Simulation summary

[SevenNet-0 (machine-learned potential)] Sr3VBiO8 [R3m] (remark: without LO-TO splitting): highest phonon wavenumber at q = 0 (without LO–TO splitting) = 805 1/cm
[GGA-PBEsol] Rb₂WOCl₅ [I4mm, #107], +1.5% [001] uniaxial strain (remark: without LO-TO splitting): highest phonon wavenumber at q = 0 (without LO–TO splitting) = 948 1/cm
[r²SCAN] RbYS2 [P63/mmc], +0.75% biaxial strain in the (10-10) plane (remark: without LO-TO splitting): highest phonon wavenumber at q = 0 (without LO–TO splitting) = 311 1/cm
[HSE] SrAuCuSi2 [I-4m2], -0.8% uniaxial strain along [001]: volume = 18.6 A^3/atom
[MS0] ordered AlAs₀.₄Sb₀.₆ [I4̄m2, #119], +2% equibiaxial strain in (001): volume = 27.6 A^3/atom
[PET-MAD-S 1.6 (machine-learned potential)] Ag₃C₃N₃Te₂S [Cm, #8]: isotropic shear modulus μ (Hill approximation) = 5.01 GPa, Hill Young's modulus E_H = 14.05 GPa, maximum zone-centre vibrational frequency of the computational cell = 2177 1/cm, E_mix (ref. AgCNS and AgCNTe, both R3m) = 4.461 meV per atom, Hill-averaged Poisson ratio = 0.402, aggregate compressional wave velocity V_P = 2.944 km/s
[HSE12] Cu₇Sn [Fm3̄m, #225]: calculated band gap = 0.00 eV
[r2SCAN+SOC] Co₂FeAl [P4/mmm, #123]: electronic DOS in a window of about ±0.2 eV centered on the Fermi energy = 0.245 states/eV per atom, largest on-site spin moment = 2.937 Bohr magnetons, maximum on-site orbital magnetic moment (absolute value) = 0.041 Bohr magnetons [experimental value: CoFe0.5Al0.5 (Pm-3m): ordered moment 2.68 μB (film, 10 nm, for Fe, 300 K, XMCD sum rules)]
[GAM] CsRbHOCl [P1], +0.75% biaxial strain in the (001) plane: lowest optical-branch frequency at the BZ center (negative for an imaginary mode) = 36.00 1/cm
[HSE] rutile GeO2 [P42/mnm], +1.5% shear strain between [001] and [110]: lowest optical-branch frequency at the BZ center (negative for an imaginary mode) = 173.3 1/cm
[GGA-PBEsol] CaB2SiO6 [R-3], -1% biaxial strain in the (11-20) plane (remark: without LO-TO splitting): highest phonon wavenumber at q = 0 (without LO–TO splitting) = 1261 1/cm
[PET-OMat-S (machine-learned potential)] V₄FeNi [P4/mmm, #123]: B_0 = 187 GPa